First-principles data

formula  symmetry  case  expt.  functional  result
β-Al2TiO5  Cmcm  -  -  HSE06 hybrid DFT  calculated minimum direct energy gap 5.007 eV
Mg2Zn2S3Se  Pm  -  -  r2SCAN0  calculated minimum direct energy gap 4.414 eV
Cs3KS2  P-4m2  -  -  DFT (PBEsol)  calculated minimum direct energy gap 2.024 eV
BaSrNb4O12  P2/m  -  -  MACE-MPA-0 (machine-learned potential)  ΘD (elastic) 429.1 K
WPt  Pmma  -  -  DFT (PBEsol)  Poisson's ratio (Voigt–Reuss–Hill average) 0.285; longitudinal acoustic velocity (polycrystalline average) 5.118 km/s; transverse sound velocity vt of the polycrystalline aggregate 2.806 km/s; ΘD (elastic) 377.2 K
Ga2SeS  Cm  -  -  DFT-LDA  calculated minimum direct energy gap 1.682 eV
Mg2Zn3S5  I4/mmm  -  -  r2SCAN+D3(BJ)-ATM  volume per atom 16.6 Å^3/atom
PbGe3  R3m  -  -  DFT (PBEsol)  volume per atom 27.1 Å^3/atom
Cd2Mg2STe3  P3m1  -  -  r2SCAN+SOC  enthalpy of formation -0.88 eV per atom
BaNiBiO6  P312  -  -  HSE06 hybrid DFT  near-EF spin polarization -100 %; largest atomic spin magnetic moment 0.180 Bohr magnetons
Sc3Cu4Si2  P-62m  -  -  DFT-LDA  enthalpy of formation -0.57 eV per atom
Si-III  -  under biaxial strain of +1% in the (111) plane, other dimensions fixed  unstrained Si (BC8, Ia-3): band gap = 0.03 eV (direct)  LAK  calculated E_gap 0.00 eV
MgZn3O4  Amm2  -  Mg0.25Zn0.75O (alloy, wurtzite, P63mc): band gap = 3.8 eV (film, 300 K, optical absorption)  B3PW91  calculated minimum direct energy gap 3.312 eV
ScPtSn  P63mc  -  ScPtSn (P-62c): volume = 19.13 Å³/atom (diffraction)  DFT (PBEsol)  volume per atom 19.5 Å^3/atom
TaZn  P4/mmm  -  -  HSE06 hybrid DFT  enthalpy of formation 0.01 eV per atom
Ti5TaAl2C4  P-3m1  -  -  optPBE-vdW  calculated E_gap 0.00 eV
Hf4AuZn  Cmmm  -  -  GAM  volume per atom 20.5 Å^3/atom
SrMg2N2  P-3m1  +0.75% uniaxial strain along [1-100]  -  HSE06 hybrid DFT  calculated minimum direct energy gap 2.853 eV
Cu3Au-type NbIr3  -  [110] axis strained uniaxially by +2%  unstrained NbIr3 (L12, Pm-3m): density = 18.8 g/cm³  r2SCAN meta-GGA  mass density 18.55 g/cc; mean distance to the closest neighbouring atom 2.753 Å; shortest Ir–neighbor distance in the first coordination shell 2.753 Å; longest Ir–X distance (X = first-shell neighbor) 2.812 Å; average strain perpendicular to the loading direction -0.437 %
Sn4S5Se3  Pm  -  SnS1.25Se0.75 (alloy, P-3m1): optical gap = 1.71 eV (300 K, piezoreflectance)  OFR2  calculated E_gap 1.00 eV
HfVW  P3m1  -  -  DFT (PBEsol)  volume per atom 16.4 Å^3/atom
Ba2LaNbO6  C2/m  +1% uniaxial strain along [100]  -  r2SCAN meta-GGA  calculated E_gap 3.60 eV
W2Ag2CuAl3  P4mm  -  -  vdW-DF-cx  volume per atom 15.2 Å^3/atom
YCuOSe  P4/nmm  under an applied pressure of 2.5 GPa  YCuOSe (tetragonal, P4/nmm) at ambient pressure: optical gap = 2.58 eV (powder, direct, diffuse reflection)  HSE06 hybrid DFT  calculated minimum direct energy gap 2.562 eV